DFT results

compound	symmetry	system	measured	theory	result
FeB-type TiSi	Pnma	-	a = 6.55, b = 3.64, c = 4.99 Å (published cell of synthetic TiSi, on the paper's own axes), density = 4.24 g/cm³ (yeite, FeB type, single crystal, calculated from EBSD cell and empirical formula)	DFT-PBEsol	a-axis length 6.455 Å; lattice constant b 3.621 Å; c-axis length 4.964 Å; mass density 4.348 g/cc; mean NN distance 2.468 Å; shortest Ti–neighbor distance in the first coordination shell 2.544 Å
tetragonal TaNiGa₂	I4/mmm	-	-	DFT-PBEsol	a-axis length 3.808 Å; c-axis length 7.999 Å; mass density 10.86 g/cc; mean NN distance 2.692 Å
orthorhombic Eu₂PtNi₆P₄	Pmn2₁	-	-	PBE+U	a-axis length 3.798 Å; lattice constant b 9.347 Å; c-axis length 10.66 Å
MgPt3N3F3	Pm	-3% biaxial strain in the (001) plane	-	DFT-PBE	a-axis length 6.145 Å; lattice constant b 2.929 Å; c-axis length 7.818 Å; mass density 8.851 g/cc; mean NN distance 1.912 Å; shortest Pt–neighbor distance in the first coordination shell 1.812 Å
B2 TiPd	Pm-3m	-	a = 3.18 Å (diffraction)	DFT-r2SCAN	a-axis length 3.160 Å; mass density 8.121 g/cc; mean NN distance 2.736 Å
CrCuHgZn	P4mm	at 8 GPa	-	DFT-PBEsol	a-axis length 2.961 Å; c-axis length 6.396 Å; mass density 11.30 g/cc; mean NN distance 2.560 Å; average nearest-neighbor distance at the 9-coordinate Cu site 2.619 Å
trigonal W₃MoS₄Se₄	P3m1	under biaxial strain of -1% in the (0001) plane	-	PBE+D3(BJ)	a-axis length 3.180 Å; c-axis length 24.96 Å; mass density 8.292 g/cc; mean NN distance 2.453 Å; shortest S–neighbor distance in the first coordination shell 2.398 Å; maximum first-shell S–neighbour separation r_max 2.414 Å
monoclinic RuCo₅O₈	Cm	-	-	PBE+U	a-axis length 10.28 Å; lattice constant b 5.950 Å; c-axis length 6.029 Å; conventional unit cell angle β 124.1 deg
Ba2YInSe5	Cmc21	+4.5% biaxial strain in the (001) plane	Ba2YInSe5 (Cmc21): a = 4.252, b = 18.74, c = 13.271 Å (153 K, diffraction, on the paper's own axes)	DFT-r2SCAN	a-axis length 4.481 Å; lattice constant b 19.85 Å; c-axis length 12.89 Å; mass density 5.059 g/cc; mean NN distance 2.828 Å; shortest Se–neighbor distance in the first coordination shell 2.534 Å
HfZrSiGeTe₈	-	2D sheet, uniaxial ε = +1% along the shortest lattice translation	-	DFT-PBE	a-axis length 4.046 Å; lattice constant b 11.02 Å; mean NN distance 2.732 Å; geometric thickness (center to center of the outermost atoms) 7.391 Å; shortest Te–neighbor distance in the first coordination shell 2.640 Å; maximum first-shell Te–neighbour separation r_max 3.010 Å
tetragonal MgV₂F₈	I4/mmm	-	-	PBE+U	a-axis length 4.931 Å; c-axis length 10.04 Å
trigonal ordered Cd₀.₅Zn₀.₅Se	P3m1	-	-	DFT-PBEsol	a-axis length 4.121 Å; c-axis length 6.824 Å; mass density 5.554 g/cc; mean NN distance 2.490 Å
cubic KO₄Cl	F-43m	4.5 GPa	KO4Cl (cubic, F-43m) at ambient pressure: a = 7.47 Å (high-temperature phase, above 299.5 C), density = 2.177 g/cm³ (613 K, X-ray density, X-ray powder diffraction)	DFT-PBE	a-axis length 7.195 Å; mass density 2.470 g/cc; mean NN distance 1.715 Å; shortest Cl–neighbor distance in the first coordination shell 1.457 Å; maximum first-shell Cl–neighbour separation r_max 1.457 Å; relative volume change -16.18 %
CuS2	Pnnm	-	CuS2 (pyrite type, Pa-3): density = 4.24 g/cm³	PBE+D3(BJ)	a-axis length 4.669 Å; lattice constant b 5.776 Å; c-axis length 3.546 Å; mass density 4.434 g/cc; mean NN distance 2.155 Å; minimum distance from Cu to any other atom 2.417 Å
orthorhombic Nb₄CN₃	Pmm2	-	-	DFT-PBE	a-axis length 3.014 Å; lattice constant b 11.02 Å; c-axis length 5.213 Å; mass density 8.161 g/cc; mean NN distance 2.202 Å
monoclinic TiMoTe₄	C2/m	-	-	rev-vdW-DF2	a-axis length 28.07 Å; lattice constant b 3.593 Å; c-axis length 6.332 Å; mass density 6.979 g/cc; mean NN distance 2.744 Å; conventional unit cell angle β 102.8 deg
rhombohedral La₂NP	R-3m	-	-	DFT-PBE	a-axis length 3.986 Å; c-axis length 19.93 Å; mass density 5.863 g/cc; mean NN distance 2.786 Å; shortest P–neighbor distance in the first coordination shell 2.956 Å; maximum first-shell P–neighbour separation r_max 2.956 Å
trigonal VSnSe₄	P-3m1	uniaxial strain ε = +1% along [11-20]	-	PBE+D3(BJ)	a-axis length 3.647 Å; c-axis length 23.29 Å; mass density 5.970 g/cc; mean NN distance 2.607 Å; shortest V–neighbor distance in the first coordination shell 2.532 Å; maximum first-shell V–neighbour separation r_max 2.554 Å
cubic PtSnS	P2₁3	-	PtSnS (orthorhombic): density = 10.06 g/cm³ (X-ray density)	DFT-PBEsol	a-axis length 6.111 Å; mass density 10.07 g/cc; mean NN distance 2.494 Å; shortest S–neighbor distance in the first coordination shell 2.469 Å; maximum first-shell S–neighbour separation r_max 2.544 Å
orthorhombic Sc₂Ta₂GaAs	F222	under biaxial strain of -0.8% in the (010) plane	-	DFT-PBE	a-axis length 5.239 Å; lattice constant b 8.965 Å; c-axis length 9.239 Å; mass density 9.129 g/cc; mean NN distance 2.717 Å; shortest As–neighbor distance in the first coordination shell 2.620 Å
Ti3AlB	Pm-3m	-	-	DFT-PBE	a-axis length 4.269 Å; mass density 3.871 g/cc; mean NN distance 2.312 Å
tetragonal LiInO₂	-	uniaxial strain ε = -1% along [001]	unstrained LiInO2 (tetragonal, α-LiFeO2 type, I41/amd): a = 4.316, c = 9.347 Å (X-ray diffraction)	DFT-PBEsol	a-axis length 4.343 Å; c-axis length 9.192 Å; mass density 5.890 g/cc; mean NN distance 2.172 Å; shortest O–neighbor distance in the first coordination shell 2.170 Å; maximum first-shell O–neighbour separation r_max 2.175 Å
β-Sb₂Te₃	-	2 GPa	Sb2Te3 (rhombohedral, R-3m) at ambient pressure: density = 6.5 g/cm³	PBE+D3(BJ)	a-axis length 14.94 Å; lattice constant b 4.193 Å; c-axis length 9.359 Å; mass density 7.111 g/cc; mean NN distance 2.893 Å; shortest Sb–neighbor distance in the first coordination shell 2.885 Å
Ag8S	Immm	-	-	DFT-PBEsol	a-axis length 5.885 Å; lattice constant b 7.243 Å; c-axis length 7.779 Å; mass density 8.965 g/cc; mean NN distance 2.514 Å